Computed values

DFT-r2SCAN gives MnZrO3 (R3c) (-3% biaxial strain in the (0001) plane, other dimensions held) (remark: doubtful) a hole mass (harmonic mean over directions) of 5.827 m_e. Experiment gives unstrained K2OsBr6 (Fm-3m) a volume of 30.35 Å³/atom (diffraction). DFT-PBEsol gives vacancy-ordered double perovskite potassium hexabromoosmate (-2% uniaxial strain along [001]) a volume of 29 Å³/atom. DFT-PBE gives FeNiB (Ima2) (+2.4% biaxial strain in the (001) plane) a density of states within about 0.2 eV of the Fermi level of 0.703 states/eV per atom, a spin polarisation near the Fermi level of -47.25 %, a largest spin moment on one atom of 2.183 μB, an energy relative to the unstrained cell of 10.20 meV/atom and a mean in-plane stress, positive in tension of 7.392 GPa. DFT-PBE gives PdSi2 (P6_3/mmc) a formation energy of 0.1 eV/atom. When ZnS (phase not stated) is measured, the formation enthalpy is -205.6 kJ/mol (298 K). PBE+D3 predicts that 15R-zinc sulfide (R3m) has a formation energy of -0.9 eV/atom. DFT-PBEsol gives Co4NiSi10 (I4/m) a lattice constant a of 8.403 Å, a lattice constant c of 5.324 Å, a density of 5.082 g/cm³ and a mean distance to the nearest neighbour of 2.296 Å. DFT-PBEsol predicts that Ir2Sb (Fm-3m) has a bulk modulus of 221 GPa. DFT-r2SCAN gives KMgP (P4/nmm) (remark: doubtful) a hole mass (harmonic mean over directions) of 0.788 m_e. DFT (LDA) gives Ba2MgCl4I2 (I4/mmm) (at 2 GPa) a calculated band gap of 3.2 eV. PET-OMAD-S+D3(BJ) (machine-learned potential) gives Bi3AlO6 (R3) (-3% biaxial strain in the (0001) plane) an energy relative to the unstrained cell of 17.76 meV/atom and a mean in-plane stress, positive in tension of -6.546 GPa. AM05 gives YScIn2N4 (Imma) (Imma order with 62% unlike pairs) (remark: doubtful: the gap is so narrow that the bands may be inverted) a mean electron effective mass of 0.10 m_e. DFT-PBEsol gives Ti4Si3Ge (P2/m) (remark: doubtful: it includes the strain energy of another functional's geometry) a formation energy of -0.6 eV/atom. DFT (LDA) gives GaBAsP (R3m) (+1.5% uniaxial strain along [1-100]) an energy relative to the unstrained cell of 2.139 meV/atom and a uniaxial stress, positive in tension of 2.777 GPa. vdW-DF-C09 gives Sr2NbPbO6 (P4/mmm) a formation energy of -2.6 eV/atom. DFT-PBEsol predicts that InAlPSb (P3m1) (+2.25% biaxial strain in the (11-20) plane) has a lattice constant a of 4.305 Å, a lattice constant c of 7.124 Å, a density of 4.359 g/cm³, a mean distance to the nearest neighbour of 2.515 Å, a shortest distance from Sb to its first shell of neighbours of 2.653 Å and a longest distance from Sb to its first shell of neighbours of 2.865 Å. PBEsol+D3 predicts that In8N7As (Cm) has a density of states within about 0.4 eV of the Fermi level of 0.058 states/eV per atom.